Computed values

Task: estimate the DFT (r2SCAN) result for the point defect K_La (8-fold site) in La₅Pb₃ (P6₃/mcm, no. 193) (site fraction 1/20).
Answer: lattice constant a 9.597 Å, lattice constant c 7.170 Å, mean distance from the doped site to its 8 nearest neighbours 3.560 Å and change in volume per atom 0.612 %

Task: estimate the AM05 result for N substituting for O (next to 1 Cu) in Sr2CuO4 (I4/mmm) (1 in 20).
Answer: density of states within about 0.4 eV of the Fermi level 0.480 states/eV per atom

Q: What does PET-OMat-S (machine-learned potential) give for the point defect V_Se× in Mo₂SeTe₃ (P2₁/m, no. 11) (24-atom simulation cell, with respect to the elemental phases) (remark: doubtful: it includes the strain energy of another functional's geometry)?
A: The formation energy is 2.80 eV.

Q: What does DFT (r2SCAN) give for a (112̄0) slab of Al₂CO (P6̄m2, no. 187) (t_film = 5.2 Å)?
A: The electron affinity is 2.87 eV.

Task: estimate the DFT (PBE) result for the point defect Pt_Fe in FePd (R3̄m, no. 166) (site fraction 1/16).
Answer: density of states within about 0.4 eV of the Fermi level 0.966 states/eV per atom, spin polarisation near the Fermi level -63.08 %, net spin moment of the cell 48.69 μB and largest spin moment on one atom 2.965 μB

Q: What does DFT (PBEsol) give for In2Al2S3Se (Pm)?
A: The formation energy is -0.64 eV/atom.

Q: What does PET-OMat-S (machine-learned potential) give for vanadium incorporated on the Si sublattice (site 1 of 2) in α-Si₃N₄ (site fraction 1/12)?
A: The substitution energy is 1.82 eV.

Q: What does DFT (PBE) give for the point defect Oᵢ× in InCu₃O₂ (R3̄m, no. 166) (24-atom host supercell)?
A: The largest shift of a host atom is 0.986 Å.

Task: estimate the DFT (r2SCAN) result for the (11-20) surface of MgCd3S2Te2 (R3m) (10.8 Å film).
Answer: ionization energy 5.67 eV

Q: What does DFT (PBEsol) give for a neutral Li interstitial in InVC2 (P3m1) (36-atom cell) (remark: doubtful: the moment doesn't fit the electron count, so bands are partly filled on this k-mesh)?
A: The net spin moment of the cell is 0.554 μB and the largest spin moment on one atom is 0.068 μB.

Task: estimate the DFT-LDA result for the point defect In_Ge in SnGeSTe (R3m, no. 160) (site fraction 1/7) (remark: doubtful: it includes the strain energy of another functional's geometry).
Answer: substitution energy -0.12 eV

Q: What does rev-vdW-DF2 give for α-MoO₃ (Pnma, no. 62)?
A: The lattice constant a is 14.14 Å, the lattice constant b is 3.703 Å, the lattice constant c is 3.902 Å, the density is 4.680 g/cm³, the mean distance to the nearest neighbour is 1.770 Å and the mean spacing of the layers is 7.069 Å.
In experiments on MoO3 (Pnma), a = 13.855, b = 3.699, c = 3.962 Å (diffraction, on the paper's own axes) and the density is 4.69 g/cm³ (orthorhombic).

Q: What does DFT-LDA give for Si3GeO8 (P3m1) (remark: doubtful: the cell and its end members may not have kept one structure)?
A: The energy of mixing from SiO2 and GeO2 in the P63/mmc structure is 9.643 meV/atom.

Q: What does PBE+D3 give for a (010) slab of SnO₂ (Pbca, no. 61) (t_film = 9.7 Å)?
A: The calculated smallest direct gap is 1.659 eV.
In experiments on SnO2 (P42/mnm), the band gap is 3.7 eV (n-type).

Q: What does PET-OMAD-S (machine-learned potential) give for the point defect S_C in antiperovskite MgCNi₃ (site fraction 1/8)?
A: The substitution energy is -0.29 eV.

Task: estimate the optB88-vdW result for Na₄Au₂SbAs (Amm2, no. 38).
Answer: energy of mixing from Na2AuSb and Na2AuAs in the Cmcm structure 5.423 meV/atom

Q: What does PET-MAD-S 1.6 (machine-learned potential) give for GaAl₂PAs₂ (P3m1, no. 156)?
A: The formation energy is -0.59 eV/atom.

Task: estimate the HSEsol result for a 2D sheet of 4H-SnS₂ (P6₃mc, no. 186) (thickness of 2 layers).
Answer: calculated smallest direct gap 2.430 eV
In experiments on bulk SnS2 (P-3m1), the smallest direct gap is 2.88 eV (optical measurement).

Task: estimate the DFT (PBEsol) result for a (100) slab of rutile TiO₂ (t_film = 11.5 Å).
Answer: electron affinity 5.59 eV
In the lab, TiO2 (rutile, P42/mnm) shows an electron affinity of 3.9 eV (approximate).

Q: What does DFT (PBE) give for In₄Sb₃P (P4̄3m, no. 215)?
A: The energy of mixing from InSb and InP in the F-43m structure is 34.63 meV/atom.

Task: estimate the HSE06@PBE result for the (110) surface of AlN (F-43m) (9.3 Å film).
Answer: ionization energy 6.64 eV
As measured, AlN (P63mc) has an ionisation energy of 9.5 eV (air-exposed epitaxial film, unchanged after sputter and anneal, synchrotron ARUPS).

Task: estimate the DFT (PBEsol) result for Li₂MnSiO₄ (Fmm2, no. 42).
Answer: largest spin moment on one atom 4.336 μB

Q: What does PW91 give for Cs₃Rb₃Au₂Ge₈ (Pmm2, no. 25) (remark: doubtful)?
A: The hole mass (harmonic mean over directions) is 0.410 m_e.

Task: estimate the DFT-LDA result for a 2D sheet of PbTiCl₆ (R3, no. 146) (layer number N = 1).
Answer: hole mass (harmonic mean over directions) 1.472 m_e